Calculated properties

When FePSe3 (R3) is measured, the volume is 22.43 Å³/atom (diffraction). FePSe₃ (space group No. 148) was studied in rev-vdW-DF2 (remark: doubtful: it relaxed to a cell whose proportions differ from the given one's by over 8%), where its volume equals 19.4 Å³/atom. PtCu₃ (space group No. 47) was studied in EAM (force field) (remark: doubtful: it relaxed to a cell whose proportions differ from the given one's by over 8%), where its volume equals 11.9 Å³/atom.